Simulation summary

1. KCuFe$_2$Se$_4$ in P2: r2SCAN+rVV10 average volume per atom 26 Å^3/atom
2. Yb3SbN in Pm-3m: GGA-PBE density ρ 9.87 g/cc, cohesion energy 3.69 eV per atom, DOS at E$_F$ 0.83 per eV per atom
3. MnSiF7 in P21: r2SCAN+U+rVV10 density ρ 3.13 g/cc, energy relative to competing phases 52 meV/atom
4. NaB$_2$F$_7$ in C2: DD-r2SCANH calculated bandgap energy 15.9 eV
5. SrCd(SeO$_4$)$_2$ in P321: r²SCAN density ρ 4.26 g/cc, cohesion energy 3.92 eV per atom
6. LiV$_2$Se$_4$ in C2/m: r²SCAN net magnetization 0.4 μ_B/atom
7. Na$_2$CrF$_4$ in P4/mmm: r2SCAN+U calculated bandgap energy 2.8 eV
8. Sc2Ga3 in Fdd2: r²SCAN B$_0$ 89 GPa
9. IrAs in F-43m: r2SCAN+rVV10 formation enthalpy 0.0 eV per atom
10. K$_{35}$PtF$_{39}$ in P4/m, without spin polarization: r2SCAN+rVV10 G 13.5 GPa, Young modulus 35.2 GPa
11. AlSbO2F4 in P21/c: HSE06 calculated E$_g$ (direct) 4.45 eV
12. YTe in P6$_3$/mmc: r²SCAN average volume per atom 30 Å^3/atom [measured: YTe (Fm-3m): volume = 28.57 Å³/atom (diffraction)]
13. Na3LuSb2 in I-42d, #122: HSE06 calculated bandgap energy 2.0 eV
14. SnTe in Pnma: HSEsol calculated E$_g$ (direct) 0.77 eV, density ρ 6.58 g/cc, energy relative to competing phases 12 meV/atom [measured: SnTe (Fm-3m): band gap = 0.2 eV; SnTe (cubic, Fm-3m): density = 6.451 g/cm³ (single crystal, 250 K)]
15. LaCl$_3$ in P6$_3$/mmc: r2SCAN+rVV10 average volume per atom 33 Å^3/atom
16. PbSe in Cmcm: HSE06 calculated E$_g$ (direct) 1.33 eV [measured: PbSe (rocksalt, Fm-3m): smallest direct gap = 0.29 eV (300 K)]
17. Sc$_2$Be$_3$C$_3$ in P6$_3$/mmc: GGA-PBE G 153 GPa, Young modulus 353 GPa
18. LiFe$_3$O$_5$ in P1: r²SCAN formation enthalpy -1.7 eV per atom
19. LiCaZnO$_2$F in P3m1: HSE06 formation enthalpy -2.4 eV per atom
20. D03 Fe$_3$Co in Fm$\bar{3}$m: GGA-PBE average volume per atom 12 Å^3/atom
21. CrNiP$_4$ in P2$_1$2$_1$2, without spin polarization: r²SCAN average volume per atom 13 Å^3/atom
22. LiSrNbO$_4$ in I$\bar{4}$: HSE06 calculated E$_g$ (direct) 6.50 eV, density ρ 4.06 g/cc, energy relative to competing phases 51 meV/atom
23. Tl$_7$Ga$_2$Cl$_{11}$ in P1: GGA-PBE density ρ 4.33 g/cc, energy relative to competing phases 3 meV/atom, cohesion energy 2.83 eV per atom
24. NbGaSi in C2/c: r²SCAN average volume per atom 15 Å^3/atom
25. SrBeSi$_2$N$_4$ in R3: r²SCAN formation enthalpy -1.4 eV per atom
26. FeCoRh$_3$Sn in I4/mmm: r²SCAN largest site-resolved magnetic moment 3.49 Bohr magnetons, magnetic polarization J 1.01 T, modulus of the electron spin polarization P(E$_F$) 53 %, magnetic energy difference ΔE = E$_{other}$ − E$_{FM}$ (lowest-energy other order) 6 meV per magnetic atom
27. BaAl$_2$As$_2$O$_7$ in R32: r²SCAN average volume per atom 16 Å^3/atom
28. Fe2IrTcO8 in P2: HSE06 density ρ 7.06 g/cc
29. KBiFe2O5 in Cmc21: r2SCAN+rVV10 largest site-resolved magnetic moment 3.48 Bohr magnetons, magnetic polarization J 0.00 T, magnetic energy difference ΔE = E$_{other}$ − E$_{FM}$ (lowest-energy other order) -394 meV per magnetic atom
30. Li2Ni3Co2O8 in P-1: r2SCAN+U formation enthalpy -1.3 eV per atom
31. SrBi$_2$O$_4$ in C2/m: r2SCAN+rVV10 density ρ 7.61 g/cc, energy relative to competing phases -24 meV/atom, cohesion energy 4.54 eV per atom [measured: density = 7.392 g/cm³ (from XRD lattice parameters)]
32. W2N3 in P63/mmc: r²SCAN net magnetization 0.0 μ_B/atom